Computed values

At the PET-OMat-S (machine-learned potential) level, In8P5As2Sb (#160) shows a volume per atom of 28.4 Å³/atom.
According to PET-MAD-S 1.6 (machine-learned potential), Nb2HfPb3O9 (#65) (-1% biaxial strain in the (100) plane) has a volume per atom of 13.4 Å³/atom.
According to PBE, zincblende Si0.5Ge0.5 (+1% biaxial strain in the (001) plane) has a volume per atom of 22.3 Å³/atom.
At the PBE+D3 level, ordered Cd0.5Zn0.5Se (#156) shows a volume per atom of 25.4 Å³/atom.
According to MACE-MPA-0 (machine-learned potential), Cu2ZnSnSe4 (I-42m) (at 8 GPa) has a volume per atom of 21.5 Å³/atom. As measured, Cu2ZnSnSe4 (I-42m) at ambient pressure has a volume of 22.93 Å³/atom (diffraction).
According to PBE, SnAgAu4La2 (#166) has a volume per atom of 23.5 Å³/atom.
According to PBE+U, Ni9LaGd2 (#166) has a volume per atom of 14.9 Å³/atom.
At the PET-MAD-S 1.6 (machine-learned potential) level, dirubidium telluride (#194) (at 1.5 GPa) shows a volume per atom of 38.6 Å³/atom.
At the LDA level, GaIn2ScO6 (#146) (-2.4% uniaxial strain along [11-20]) shows a volume per atom of 11.3 Å³/atom.
At the PBE+D3(BJ) level, ScSbSe2Te (#160) (+0.8% biaxial strain in the (0001) plane) shows a volume per atom of 26.6 Å³/atom.
According to MACE-MPA-0 (machine-learned potential), Mg2Pb (Fm-3m) has a volume per atom of 27.5 Å³/atom. Measurements on Mg2Pb (Fm-3m) find a volume of 26.62 Å³/atom (diffraction).
According to LDA, manganous sulfide (#225) has a volume per atom of 13.8 Å³/atom. As measured, MnS (F-43m) has a volume of 21.95 Å³/atom (diffraction).
At the PBE+D3(BJ) level, Al3B3N4As2 (P3m1) shows a volume per atom of 12.6 Å³/atom.
At the r2SCAN+SOC level, Nb3Se4 (#176) shows a volume per atom of 22.0 Å³/atom. Experiment gives it a volume of 21.48 Å³/atom (diffraction).
According to r2SCAN+rVV10, TaTiGeSi3 (#21) has a volume per atom of 14.6 Å³/atom.
At the PBE+D3 level, In5Ga3Se5S3 (Pm) shows a volume per atom of 27.3 Å³/atom.
According to SevenNet-0+D3(BJ) (machine-learned potential), GeSi5N8 (Pm) (-2.4% biaxial strain in the (010) plane) has a volume per atom of 10.4 Å³/atom.
At the PBE level, RuTiSr2O6 (#87) (remark: doubtful) shows a volume per atom of 12.4 Å³/atom.
According to LDA, ordered AlSe0.5S0.5 (#160) (at 4.5 GPa) has a volume per atom of 20.3 Å³/atom.
At the PBE level, Zn2HfSrSb4 (#99) (at 2 GPa) shows a volume per atom of 24.5 Å³/atom.
According to PET-OMat-S (machine-learned potential), tantalum monoarsenide (#225) has a volume per atom of 18.3 Å³/atom.
According to PBE, Ta3CrVC5 (R3m) has a volume per atom of 10.3 Å³/atom.
According to EAM (force field), B11 TiAg (P4/nmm) (+0.75% uniaxial strain along [100]) has a volume per atom of 17.7 Å³/atom. As measured, unstrained TiAg (P4/mmm) has a volume of 17.17 Å³/atom (diffraction).
At the LDA level, Au2BaSe4 (#88) shows a volume per atom of 26.3 Å³/atom.